Simulation summary

Al2CoIr in P4/mmm, #123 (biaxially strained by +1% in the (001) plane) was studied in SCAN, where its electronic DOS in a window of about ±0.2 eV centered on the Fermi energy equals 0.213 states/eV per atom, its avg. Fermi velocity v_F equals 6.477 10⁵ m/s, its spin polarization around the Fermi energy equals 28.86 % and its maximum local spin moment equals 0.653 Bohr magnetons.
SiO2 in P2_1/c, #14 (biaxially strained by -1.5% in the (100) plane) was studied in PBEsol (remark: without LO-TO splitting), where its ω_max(Γ) equals 1241 cm⁻¹. Experimentally, unstrained SiO2 (rutile (stishovite), P42/mnm) has a highest zone-centre phonon of 967 cm⁻¹ (Raman scattering).
WHf2 in C2/m, #12 was studied in PBEsol (remark: without LO-TO splitting), where its ω_max(Γ) equals 173 cm⁻¹.
Within MACE-MPA-0 (machine-learned potential), Pt3W in R-3m, #166 is found to have an incompressibility of 267 GPa.
C4I4S3 in P-1 was studied in PBEsol+D3(BJ), where its calculated bandgap equals 0.47 eV.
Within DD-RSH-CAM, C4H20B4Cl2N2O6 in P-1 (+1.6% uniaxial strain along [010]) is found to have a calculated minimum direct energy gap of 8.344 eV.
Within HSE06, Hg2SnPb2S5 in R3m, #160 is found to have a calculated minimum direct energy gap of 0.839 eV.
Ga5NAs4 in Imm2, #44 was studied in PET-OMat-S (machine-learned potential), where its wavenumber of the lowest-lying optical phonon at the Brillouin zone centre (negative if imaginary) equals 60.26 cm⁻¹.
Within r2SCAN, Na3VTe4 in R3m is found to have a Debye temperature from elastic constants of 85.17 K.
Within r2SCAN, Zn2Cd4Se3Te3 in Cm is found to have a formation energy per atom of -0.66 eV per atom.
GeH4 in I-43m, #217 (pressurized to 1 GPa) was studied in HSE06+D3, where its calculated bandgap equals 7.60 eV.
Within HSE06, Au2BaGeS2Se2 in P2_12_12, #18 is found to have a formation energy per atom of -0.82 eV per atom.
Nb2Mo2SeTe7 in P3m1 was studied in HSE06, where its calculated bandgap equals 0.00 eV.
AlB2 in P6/mmm, #191 (-1% strain applied along the [1-100] axis) was studied in HSE06, where its electronic DOS in a window of about ±0.2 eV centered on the Fermi energy equals 0.107 states/eV per atom, its strain-induced change in total energy equals 1.523 meV per atom and its uniaxial stress σ (positive in tension) equals -5.645 GPa.
Within r2SCAN, AgHg2InSe4 in Ama2 is found to have a ρ of 6.757 g/cc, an average distance from each atom to its closest neighbor of 2.618 angstrom, an a-axis length of 8.644 angstrom, a b of 8.670 angstrom and a c-axis length of 12.33 angstrom.
Within r2SCAN, AlAsS2 in P2/c, #13 is found to have a mean atomic volume of 19.5 Å³/atom.
Sn3Br4I2 in P-3m1, #164 (biaxially strained by -1% in the (0001) plane) was studied in rev-vdW-DF2, where its effective mass of electrons equals 0.47 m₀.
Within HSE06, Sr2TeSeV4O16 in C2/m, #12 (+0.5% strain applied along the [100] axis) is found to have a calculated minimum direct energy gap of 2.529 eV.
Within BEEF-vdW, AgCo3Ir in R3m, #160 is found to have a mean atomic volume of 13.5 Å³/atom.
Within PET-OMat-S (machine-learned potential), Ga2Co2Ir2FeMn in P-4m2, #115 is found to have a formation energy per atom of -0.27 eV per atom.
TiZr4C4 in I4/m, #87 was studied in HSE06, where its calculated bandgap equals 0.00 eV.
Within HSE06, Y4SeO2 in R-3m, #166 (biaxially strained by -0.5% in the (11-20) plane) is found to have a mean atomic volume of 19.3 Å³/atom.
ordered K0.75Na0.25NbO3 in Im-3m, #229 (biaxially strained by -1.2% in the (111) plane) was studied in MVS, where its calculated minimum direct energy gap equals 2.121 eV.
Within r2SCAN, Al2CaPo4 in I422, #97 is found to have a mean atomic volume of 34.7 Å³/atom.
Within optPBE-vdW, FeCoNi2 in I4/mmm (+1.2% biaxial strain in the (001) plane) is found to have a mean atomic volume of 11.3 Å³/atom.
CrLuB4 in Cmmm, #65 (cell parameters taken from ScCrB4) was studied in revTPSS, where its calculated bandgap equals 0.00 eV.
Within vdW-DF2, MgInCoCl6 in P312 is found to have a calculated bandgap of 0.74 eV.
Within r2SCAN, ZrSrSb in I4/mmm, #139 is found to have an a-axis length of 4.490 angstrom, a c-axis length of 17.73 angstrom, a ρ of 5.588 g/cc, an average distance from each atom to its closest neighbor of 3.160 angstrom, a minimum distance from Sb to its nearest neighbors of 3.084 angstrom and a d_max from Sb to its first coordination shell of 3.690 angstrom.
LuLiCl4 in I4_1/a, #88 (biaxially strained by -1.2% in the (100) plane) was studied in r2SCAN, where its mean atomic volume equals 21.4 Å³/atom.
Within r2SCAN, Ir7Ni2 in P-31m (on the lattice of Co7Ni2) is found to have an average distance from each atom to its closest neighbor of 2.437 angstrom and a mean Ir-site bond distance (CN = 12) of 2.477 angstrom.
SnGaAuSe4 in I-4, #82 was studied in vdW-DF, where its calculated bandgap equals 0.64 eV.
Within HSE06+D3, C3Te8 in P-1, #2 (pressurized to 1 GPa) is found to have an a-axis length of 4.645 angstrom, a b of 10.50 angstrom, a c-axis length of 13.17 angstrom, a ρ of 5.676 g/cc and an average distance from each atom to its closest neighbor of 2.123 angstrom.